| Compound | Symmetry | Case | measured | Method | Remark | Result |
|---|---|---|---|---|---|---|
| monoclinic As6 Co1 Pd1 | #12 | (110) facet, 8.9 Å film | - | r²SCAN | - | calculated band-gap energy 0.00 eV |
| trigonal Co7 Ni2 | #162 | (10-11) facet, 9.4 Å film | - | GGA-PBEsol | - | work function φ 4.61 eV |
| Fe1 Sc1 Si1 | - | thin film exposing the (100) face, about 10 Å thick (on the ordered crystal's own axes) | - | GGA-PBEsol | - | lattice parameter along the a axis 3.837 Å; lattice constant b 12.32 Å; mean nearest-neighbour (NN) spacing 2.414 Å; thickness t measured between outermost atomic centres 7.689 Å |
| PdGe3P2 | P1 | - | - | r2SCAN+D3(BJ)-ATM | - | density of states within about 0.4 eV of the Fermi energy 0.134 states/eV per atom |
| cubic Fe3 Ge1 | #221 | Bi substitutional on Fe (BiFe), 8.33% Bi | - | HSE | - | density of states within about 0.4 eV of the Fermi energy 0.285 states/eV per atom; spin polarization P close to the Fermi level -17.36 %; net spin magnetisation per cell 32.87 μB; maximum local spin moment 3.150 μB |
| Cs2TeI6 | Fm-3m | Se substituting for I, 1 in 24 | undoped Cs2TeI6 (Fm-3m): optical gap = 1.52 eV (optical) | HSE | - | calculated widest band gap in the vicinity of the Fermi level 1.868 eV; calculated occupied-unoccupied gap 0.000 eV |
| tetragonal Be1 In2 N4 Si1 | #121 | - | - | r2SCAN+D3(BJ) | - | average volume per atom 11.6 A^3/atom |
| tetragonal Ir1 Nb8 | #139 | - | - | PET-OMAD-S (machine-learned potential) | - | stiffness matrix element C44 41.51 GPa; Poisson's ratio from the Hill-averaged bulk and shear moduli 0.373; polycrystalline P-wave velocity 4.818 km s⁻¹; S-wave velocity of the polycrystalline material 2.168 km s⁻¹; Debye temperature (elastic) 282.4 K |
| L10 VIr | P4/mmm | Cr substituting for Ir, 1 in 16 | - | r²SCAN | - | lattice parameter along the a axis 2.745 Å; cell parameter along the c axis 3.638 Å; mean distance between the dopant and its 12 nearest neighbours 2.724 Å; volume change per atom 0.440 % |
| orthorhombic Al2 As1 Ga1 P2 | #44 | (010) facet, 3.9 Å film | - | HSE06@PBE | - | calculated lowest direct bandgap 2.876 eV |
| MgYAg6 | C2/m | Lu substituting for Y, 1 in 4 | - | GAM | - | density of states within about 0.4 eV of the Fermi energy 0.383 states/eV per atom |
| monoclinic Al7 As5 In1 P3 | #8 | neutral missing As atom (VAs) (site 3 of 5), 48-atom cell, from the pure elements | - | DFT-LDA | doubtful: it includes the strain energy of another functional's geometry | ΔE_f 4.40 eV |